| Crystal | Symmetry | Case | Theory | Result | experiment |
|---|---|---|---|---|---|
| Ra3N2(CN2)2 | C2/m, No. 12 | - | r²SCAN | net spin moment 0.00 Bohr magnetons per atom | - |
| Heusler LuNi2Sn | - | - | GGA-PBE | mean atomic volume 16.5 Å^3/atom | volume = 15.97 Å³/atom (diffraction) |
| antifluorite Ir2P | - | - | r²SCAN | elastic shear modulus 103 GPa; tensile modulus 278 GPa | - |
| ScMgNi4 | R-3m, No. 166 | - | GGA-PBE | net spin moment 0.00 Bohr magnetons per atom | - |
| Cs2Be2(SO4)3 | Cm, No. 8 | - | DD-r2SCANH with spin-orbit coupling | bandgap difference (lowest direct − fundamental, DD-r2SCANH) 0.01 eV | - |
| MgZrN2 | I41/amd | gap: HSE06, wavelength: 589, thickness: 500 | an independent-particle absorption spectrum (r2SCAN, shifted to HSE06's gap) | theoretical blueshift of the optical absorption onset from the electronic band gap 1.02 eV; spread of the absorption onset energy E_onset between polarisations 0.18 eV; absorption coefficient at 589 nm 0.04 per μm; theoretical maximum solar cell efficiency for a film 500 nm thick 6.4 %; n(589 nm) 2.93; birefringence Δn at 589 nm 0.089 | - |
| Gd4Pt3Tl4 | P-43m | - | r²SCAN | mass density 11.42 g/cc; energy relative to competing phases 156 meV/atom; atomisation energy per atom 4.42 eV/atom; electronic DOS g(E_F) 0.73 per eV per atom | - |
| CsAg3S2 | P-3m1, No. 164 | - | HSEsol | theoretical minimum direct band gap 3.15 eV; mass density 4.64 g/cc | - |
| LiIrTe2 | R-3m, No. 166 | - | HSE | theoretical band-gap energy 0.99 eV | - |
| BI3 | P63/m | - | HSE06+D3 | net spin moment 0.00 Bohr magnetons per atom | - |
| ThTc2Ru2B4 | P4_2, No. 77 | - | r²SCAN | formation enthalpy -0.49 eV/atom | - |
| CaZrAsN | R-3m, No. 166 | - | HSE | theoretical band-gap energy 0.00 eV | - |
| Sm2Te2S | Ibam | - | GGA-PBE | mean atomic volume 31.2 Å^3/atom | - |
| Y2CuCoO6 | R-3, No. 148 | - | r2SCAN+rVV10 | mass density 6.34 g/cc; energy relative to competing phases 48 meV/atom; atomisation energy per atom 5.96 eV/atom | - |
| Li3CaMnN3 | R-3, No. 148 | - | r2SCAN+rVV10 | net spin moment 0.00 Bohr magnetons per atom | - |
| Tl3PS4 | P-42_1c, No. 114 | - | r2SCAN+rVV10 | net spin moment 0.00 Bohr magnetons per atom | - |
| RhVO4 | Pnc2, No. 30 | - | DD-r2SCANH with spin-orbit coupling | theoretical band-gap energy 0.75 eV | - |
| Cr5F12 | P-1, No. 2 | - | r²SCAN | largest atomic magnetic moment 3.11 μ_B; net magnetization 0.00 T; ferromagnetic stabilization energy relative to the lowest competing magnetic order -2.7 meV per magnetic atom | - |
| GdNb2Mo3H4 | P4/mmm, No. 123 | - | r²SCAN | mean atomic volume 12.2 Å^3/atom | - |
| ordered Mg2.5Cd0.5As2 | P3m1, No. 156 | - | HSE | theoretical band-gap energy 1.21 eV | - |
| K5AuO2I2 | Pbam, No. 55 | - | r²SCAN | formation enthalpy -1.41 eV/atom | - |
| RbPb2Br5 | I4/mcm, No. 140 | - | HSEsol | mean atomic volume 32.0 Å^3/atom | volume = 32.05 Å³/atom (diffraction) |
| ScTi4Al8 | C2/m, No. 12 | - | r²SCAN | mass density 3.47 g/cc; energy relative to competing phases 134 meV/atom; atomisation energy per atom 4.30 eV/atom; electronic DOS g(E_F) 0.46 per eV per atom | - |
| BiCoO4 | Imma, No. 74 | - | r2SCAN+U | mean atomic volume 13.2 Å^3/atom | - |
| Hg2AsCl2 | C2/m, No. 12 | - | r2SCAN+rVV10 | formation enthalpy -0.60 eV/atom | - |
| BSe | P6_3/mmc, No. 194 | - | r²SCAN | net spin moment 0.00 Bohr magnetons per atom | - |
| GaOs2O6 | P4_2/mnm, No. 136 | - | GGA-PBEsol | net spin moment 0.00 Bohr magnetons per atom | - |
| LiSc(CO3)2 | R-3, No. 148 | - | r²SCAN | elastic shear modulus 41 GPa; tensile modulus 103 GPa | - |
| SrTiNF3 | Cmc2_1, No. 36 | - | HSE | theoretical minimum direct band gap 2.38 eV | - |
| Li3La3Sb4 | I-43d, No. 220 | - | r²SCAN | mass density 6.02 g/cc; energy relative to competing phases 190 meV/atom; atomisation energy per atom 3.72 eV/atom | - |
| Ba4PbTe4S | R3m | - | HSE | theoretical minimum direct band gap 2.56 eV | - |
| TiO2 | C2/m | no spin | r2SCAN+U+rVV10 | formation enthalpy -3.26 eV/atom | TiO2 (phase not stated): formation enthalpy = -944 kJ/mol, or -3.261 eV/atom (298 K) |